Ti2HfVGe2 (P-4m2) | PET-MAD-S 1.6 (machine-learned potential) | V/N: 16.7 Å^3/atom
magnesium boron nitride (No. 123), under 12 GPa pressure | r²SCANh | V/N: 9.8 Å^3/atom; vs lab value: Mg3BN3 (P63/mmc) at ambient pressure: volume = 12.46 Å³/atom (diffraction)
cesium potassium molybdenum bromide Cs2KMoBr6 (No. 225) | DFT-PBEsol | V/N: 35.7 Å^3/atom
Ba3MgC4N8 (R-3m) | DFT-PBEsol | V/N: 17.1 Å^3/atom
molybdenum phosphide Mo2P3 (No. 187) | MACE-MPA-0 (machine-learned potential) | V/N: 15.2 Å^3/atom
In6AlAs6Sb (No. 160), under 2 GPa pressure | DFT-r2SCAN | V/N: 27.6 Å^3/atom
MoPt3Cu2 (P4/mmm) | PET-MAD-S 1.6 (machine-learned potential) | V/N: 14.1 Å^3/atom
AlB2-type ScB2 (P6/mmm) | AM05 | V/N: 9.8 Å^3/atom; vs lab value: volume = 10.08 Å³/atom (diffraction)
calcium cadmium zinc telluride Ca2CdZnTe4 (No. 82) | PET-OMAD-S (machine-learned potential) | V/N: 36.6 Å^3/atom
Ca4Po3Te (Pm-3m) | DFT-PBEsol | V/N: 33.0 Å^3/atom
Ti4Ag3Hg intermetallic (No. 139) | DFT-r2SCAN | V/N: 17.2 Å^3/atom
CdCo2P2 (I4/mmm) | DFT-r2SCAN | V/N: 13.2 Å^3/atom
In4NP3 (No. 8) | r²SCAN+SOC | V/N: 22.9 Å^3/atom
LaInTe2 (R3m), +1% uniaxial strain along [11-20] | DFT-PBEsol | V/N: 36.0 Å^3/atom
TeAsI (P3m1) | SCAN+rVV10 | V/N: 31.8 Å^3/atom
InB4N4P (No. 160) | DFT-HSE06 | V/N: 8.6 Å^3/atom
ordered In0.5Al0.5N (No. 156) | DFT-r2SCAN | V/N: 12.9 Å^3/atom
Sr3Al2As3P (No. 5), [100] axis strained uniaxially by -2.4% | BEEF-vdW | V/N: 26.8 Å^3/atom
Ba2CuO2F (R-3m) | r²SCAN+rVV10 | V/N: 21.0 Å^3/atom
gold indium tin antimonide Au2InSn2Sb (No. 115) | DFT-PBEsol | V/N: 24.7 Å^3/atom
La2AsTe (R-3m), -0.5% biaxial strain in the (11-20) plane | DFT-r2SCAN | V/N: 31.8 Å^3/atom
lutetium copper oxide LuCuO2 (No. 194) | AM05 | V/N: 14.4 Å^3/atom
SbInTe3 (No. 11) | DFT (LDA) | V/N: 31.2 Å^3/atom
Pb2ZnSSe2 (No. 44) | HSEsol+SOC | V/N: 23.9 Å^3/atom
B2NP (No. 31) | PET-OMat-S (machine-learned potential) | V/N: 8.7 Å^3/atom
indium oxide (No. 194), under 4 GPa pressure | DFT (LDA) | V/N: 12.7 Å^3/atom; vs lab value: In2O3 (R-3c) at ambient pressure: volume = 12.61 Å³/atom (diffraction)
niobium ruthenium aluminum nitride Nb4RuAlN2 (No. 187) | DFT-PBEsol | V/N: 13.7 Å^3/atom
TaNi3 intermetallic (No. 221) | HSE12 | V/N: 12.0 Å^3/atom; vs lab value: TaNi3 (Pmmn): volume = 12.34 Å³/atom (diffraction)
TaCo4Al5 intermetallic (No. 123) | DFT-PBEsol | V/N: 12.2 Å^3/atom
InAl2GaAsSb3 (No. 6) | PET-MAD-S 1.6 (machine-learned potential) | V/N: 28.9 Å^3/atom
beryllium zinc selenide BeZn3Se4 (No. 160) | DFT-HSE06 | V/N: 21.6 Å^3/atom
copper silver indium sulfide CuAgIn2S4 (No. 82) | DFT (LDA) | V/N: 21.8 Å^3/atom